Calculated properties

[r2SCAN+U] Rb2LiCeF6 in No. 225: ΔE_f = -3.55 eV per atom
[r2SCAN] Rb2CuFeF6 in No. 225: largest site-resolved magnetic moment = 3.90 μB, magnetic polarization J = 0.00 T, energy of the lowest non-ferromagnetic order relative to the ferromagnetic state = -9 meV per magnetic atom
[PBE] SrPb in No. 63: ΔE_f = -0.55 eV per atom
[PBE] CsSbF6 in P63mc: volumetric mass density = 2.01 g cm⁻³, E_hull (compound itself excluded from the hull) = 34 meV per atom, cohesion energy = 3.83 eV per atom
[r2SCAN] TiV2B2 in No. 26: E_hull (compound itself excluded from the hull) = 35 meV per atom, DOS(E_F) = 0.50 per eV per atom
[r2SCAN+rVV10] TlBe2F5 in No. 146: volumetric mass density = 4.66 g cm⁻³, E_hull (compound itself excluded from the hull) = 32 meV per atom, cohesion energy = 4.93 eV per atom
[r2SCAN] K3AsS4 in No. 217: ΔE_f = -1.03 eV per atom
[r2SCAN] LiAlSiO4 in No. 74: cell volume per atom = 8.6 Å³/atom [expt.: LiAlSiO4 (Pna21): volume = 11.54 Å³/atom (diffraction)]
[r2SCANh] Pb2ZnWO6 in No. 146: magnetization M = 0.00 Bohr magnetons per atom
[r2SCAN+rVV10] K2NiO2 in No. 65, non-spin-polarized: bulk modulus = 73 GPa
[r2SCAN+rVV10] Ca2Be(BO3)2 in C2: magnetization M = 0.00 Bohr magnetons per atom
[r2SCAN] RaMgPt2 in No. 140: cell volume per atom = 24.8 Å³/atom
[HSE06] LiCuB2Se4 in No. 7: calculated band-gap energy = 3.05 eV
[PBE] Gd7Pd3 in No. 186: ΔE_f = -0.54 eV per atom
[PBE] Rb2NiVCl6 in No. 225: calculated band-gap energy = 0.00 eV
[PBE] EuCuBeSi2 in No. 129: largest site-resolved magnetic moment = 6.57 μB, magnetic polarization J = 0.00 T, magnitude of the spin polarisation P at the Fermi energy = 0.0 %, energy of the lowest non-ferromagnetic order relative to the ferromagnetic state = -14 meV per magnetic atom